Computed values

CuS4SrTa(110) surface (space group P21/m), 9.2 Å thick film / DFT-r2SCAN / EA 4.61 eV
GeS2(010) surface (space group Fdd2), 15.0 Å thick film / optPBE-vdW / EA 4.74 eV
CaHgBr2 (space group R-3m), (11-20) surface, 14.5 Å film / HSE12s+SOC (remark: doubtful: the result may owe much to the strain of another method's geometry) / EA 2.60 eV
FNSr2, thin (001)-oriented layer, thickness ~13 Å, Br replacing the outermost F atoms / DFT-HSE06 / EA 2.18 eV
AgAlO2, thin (100)-oriented layer, thickness ~11 Å, Cu replacing the outermost Ag atoms / DFT-HSE06 / EA 3.96 eV
MgSnCoF6 (space group P312), (11-20) surface, 10.6 Å film / DFT-r2SCAN / EA 3.75 eV
NpO5Se, two-dimensional crystal / LDA+U / EA 4.65 eV
As4GeSnZn2(100) surface (space group I-4), 14.4 Å thick film / r2SCAN+D3(BJ) / EA 4.62 eV
Ni2O7P2(110) surface (space group C2/m), 5.0 Å thick film / DFT-PBEsol (remark: not the ground state) / EA 6.06 eV
Br3Sc (space group R-3), two-dimensional crystal, 2-layer-thick film / r2SCAN+D3(BJ) / EA 4.16 eV
Ba2PN3 (space group Cmcm), (110) surface, 5.5 Å film / DFT-PBEsol / EA 1.95 eV
W2Mo3S9Se, neutral S vacancy (site 6 of 9) in a sheet, 30-atom cell / optPBE-vdW (remark: doubtful) / EA 4.78 eV
CaClCs2I3(100) surface (space group Immm), 10.7 Å thick film / HISS / EA 1.40 eV
CdI2, sheet / HISS / EA 3.49 eV
Ga2InSe2Te (space group Cm), two-dimensional crystal, thickness 1 layer / r2SCAN+D3(BJ)-ATM (remark: doubtful) / EA 3.79 eV
CaO2Zn(001) surface (space group Pnma), 16.0 Å thick film / DFT-r2SCAN / EA 4.23 eV
SrTe3(100) surface (space group P-421m), 11.6 Å thick film / PBEsol+D3(BJ) / EA 4.20 eV
ordered Ga0.4Al0.6P(11-20) surface (space group R3m), 7.7 Å thick film / r2SCAN-L / EA 4.18 eV
Cd3HgS3Se(010) surface (space group Cm), 8.4 Å thick film / r2SCAN+D4 / EA 4.29 eV
LuNaSe2(11-20) surface (space group R-3m), 6.0 Å thick film / sX-LDA / EA 3.15 eV
Br6Cs2MnSr(10-10) surface (space group P-3m1), 20.0 Å thick film / HISS / EA 1.51 eV
MgO5Si2(001) surface (space group Cmcm), 19.2 Å thick film / DFT-HSE06 / EA 3.15 eV
CdTe (space group P42/mnm), (101) surface, 11.9 Å film / BLYP / EA 3.75 eV [observed: CdTe (F-43m): electron affinity = 4.28 eV]
KSe2V(11-20) surface (space group P63/mmc), 6.9 Å thick film / WC (remark: doubtful: the cells may differ in a second way, such as a distortion that only some of them made, so their differences needn't come from the stated change) / EA 2.58 eV